formula; symmetry; case; functional; remark; maximum zone-center phonon frequency (no LO-TO splitting) [cm⁻¹]; expt.
Co2Al3; R-3m; -; EAM (force field); "doubtful: it relaxed to a cell whose proportions differ from the given one's by over 8%; without LO-TO splitting"; 303; -
Ga4P3As; P-4m2; -; SevenNet-l3i5 (machine-learned potential); without LO-TO splitting; 333; -
InGaAlSb3; P3m1; -; DFT (LDA); without LO-TO splitting; 321; -
LaBiRu2O6; P4/mmm; -; PET-OMat-S (machine-learned potential); without LO-TO splitting; 695; -
Cs2Nb2I3Br3; Amm2; -0.5% biaxial strain in the (001) plane; DFT (LDA); without LO-TO splitting; 295; -
IrS2; P-3m1; -; PBE+D3(BJ); without LO-TO splitting; 358; -
TiGa; P4/nmm; -; DFT-PBEsol; without LO-TO splitting; 236; -
NaYAsBr; P4/mmm; (001) plane strained biaxially by -3%; optB88-vdW; without LO-TO splitting; 222; -
In2PbHfO4; P-3m1; -; MACE-MPA-0 (machine-learned potential); without LO-TO splitting; 484; -
Hf2Zr2NbN5; R-3m; -; PET-OMat-S (machine-learned potential); without LO-TO splitting; 531; -
YLuAl2O6; I-42m; -; PET-OMat-S (machine-learned potential); without LO-TO splitting; 782; -
NiCoZnSi; F-43m; P = 6 GPa; DFT-PBE; without LO-TO splitting; 308; -
TiAl2; Cmmm; -2.4% uniaxial strain along [100]; MEAM (force field); without LO-TO splitting; 382; -
perovskite BaZrS3; Pnma; (100) plane strained biaxially by +3%; DFT-r2SCAN; without LO-TO splitting; 362; -
MnGa2O4; Fd-3m; -; SevenNet-l3i5 (machine-learned potential); "not the ground state; without LO-TO splitting"; 660; -
LaMoGe3; P63/mmc; -; DFT-PBE; without LO-TO splitting; 266; -
Hf4Al2CN; P-3m1; -; PET-OMat-S (machine-learned potential); without LO-TO splitting; 612; -
Cu2CdTiS4; I-42m; -2.25% biaxial strain in (110), no Poisson relaxation; DFT-PBEsol; without LO-TO splitting; 438; -
TiC; P63mc; -; GFN1-xTB (tight binding); without LO-TO splitting; 785; -
L12 Ni3Ge; -; P = 4 GPa; DFT-PBEsol; without LO-TO splitting; 309; -
NbWSi4; C2/m; -; PET-OMat-S (machine-learned potential); without LO-TO splitting; 393; -
Na3Hg; Fm-3m; at 4.5 GPa; PET-OMat-S (machine-learned potential); without LO-TO splitting; 180; -
2H-CuAlO2; P6_3/mmc; (0001) plane strained biaxially by -2.4%; PET-OMat-S (machine-learned potential); without LO-TO splitting; 838; unstrained CuAlO2 (delafossite, R-3m): highest zone-centre phonon = 767 cm⁻¹ (powder, Raman spectroscopy)
RuNi; P4/mmm; under +3% shear between [001] and [100]; DFT (LDA); without LO-TO splitting; 257; -